Calculated properties

Q: What does mBJ give for sodium hexafluorotantalate (NaTaF6) (P4_2/mcm, #132)?
A: The calculated band gap is 8.03 eV.

Task: estimate the DD-PBE0 result for C26H18Se2 (P-1, #2).
Answer: calculated band gap 3.58 eV

Task: estimate the hybrid DFT (HSE06) result for MgHg8 (I4/mmm, #139).
Answer: calculated band gap 0.00 eV

Q: What does optB86b-vdW give for Hf3WN6 (Cmc2_1, #36)?
A: The calculated band gap is 1.67 eV.

Q: What does DFT (PBEsol) give for V2MoGe2 (P4/mbm, #127) ((110)-plane biaxial strain: -1%)?
A: The calculated band gap is 0.00 eV.

Q: What does hybrid DFT (HSE06) give for ScNb2O6 (P2_1, #4) (uniaxially strained by +2% along [100])?
A: The calculated band gap is 0.00 eV.

Task: estimate the SCAN result for CuSi2 (Fm-3m, #225).
Answer: calculated band gap 0.00 eV

Task: estimate the HSE06+D3(BJ) result for C4H12F4O2Se2Sn2 (P-1, #2) (P = 2 GPa).
Answer: calculated band gap 4.64 eV

Q: What does hybrid DFT (HSE06) give for Y6Au4AlGa (Cmmm, #65)?
A: The calculated band gap is 0.00 eV.

Q: What does DFT (r2SCAN) give for HfFeIr6 (Fm-3m, #225) (constrained to the HfTaIr6 lattice)?
A: The calculated band gap is 0.00 eV.

Task: estimate the B3PW91 result for Sn4HfS4Se6 (P3m1, #156).
Answer: calculated band gap 1.84 eV

Task: estimate the DFT (LDA) result for IrNiSi (P4/nmm).
Answer: calculated band gap 0.00 eV

Task: estimate the hybrid DFT (HSE06) result for HfAu5 (Cmmm, #65) (constrained to the HfRh5 lattice).
Answer: calculated band gap 0.00 eV

Task: estimate the SCAN+rVV10 result for LaAlSe2 (Cm, #8).
Answer: calculated band gap 0.57 eV

Q: What does hybrid DFT (HSE06) give for cadmium silicon arsenide (CdSiAs2) (Ama2, #40)?
A: The calculated band gap is 0.00 eV.
As measured, CdSiAs2 (I-42d) has a band gap of 1.6 eV.

Q: What does PBEsol0 give for ZrHfSnS6 (P3m1, #156)?
A: The calculated band gap is 2.37 eV.

Q: What does TM give for Ir3Ni2Cu (P3m1, #156)?
A: The calculated band gap is 0.00 eV.

Q: What does DFT (LDA) give for tin selenide (SnSe) (I4/mmm, #139)?
A: The calculated band gap is 0.00 eV.
In the lab, SnSe (Pnma) shows a band gap of 0.9 eV (approximate).

Q: What does DFT (PBEsol) give for In3Ga2P5 (I-4m2, #119)?
A: The calculated band gap is 0.81 eV.

Task: estimate the PBEsol+DMFT result for Ca2Y3TiO8 (Cm, #8) (constrained to the Ca2Y3LuO8 lattice).
Answer: calculated band gap 0.29 eV

Task: estimate the hybrid DFT (HSE06) result for indium monotelluride-I (uniaxially strained by +1.6% along [001]).
Answer: calculated band gap 0.33 eV
In the lab, unstrained InTe (tetragonal TlSe-type, I4/mcm) shows a band gap of 0.4 eV (77 K, scanning tunnelling spectroscopy).

Q: What does rVV10 give for C10H5F5Fe (P21/m) (at 2 GPa)?
A: The calculated band gap is 2.62 eV.

Task: estimate the hybrid DFT (HSE06) result for HgZn3S4 (P-43m, #215) (ordered, space group P-43m).
Answer: calculated band gap 2.38 eV

Task: estimate the hybrid DFT (HSE06) result for MnGeI4 (C2/m).
Answer: calculated band gap 2.90 eV

Task: estimate the hybrid DFT (HSE06) result for FrInCu2S2 (C2/m, #12).
Answer: calculated band gap 0.79 eV

Q: What does r2SCAN+rVV10 give for C4H10Cl2N10Zn (C2/c, #15) ((001)-plane biaxial strain: +1.2%)?
A: The calculated band gap is 4.68 eV.

Q: What does OFR2 give for HfS2Br2 (C2/m, #12)?
A: The calculated band gap is 1.77 eV.

Q: What does hybrid DFT (HSE06) give for Y6GeTe3Se2 (C2/m, #12)?
A: The calculated band gap is 0.00 eV.

Task: estimate the DFT (PBEsol) result for MgZnSe2 (P3m1).
Answer: calculated band gap 1.58 eV

Q: What does evGW0@r2SCAN give for Al2PAs (R3m, #160)?
A: The calculated band gap is 2.21 eV.

Task: estimate the DD-RSH-CAM result for Ga4AlPN6 (R3) (on the lattice of Ga4AlBN6).
Answer: calculated band gap 2.77 eV

Task: estimate the hybrid DFT (HSE06) result for Mn5Pt4Au (P4/mmm, #123) (spin polarization neglected).
Answer: calculated band gap 0.00 eV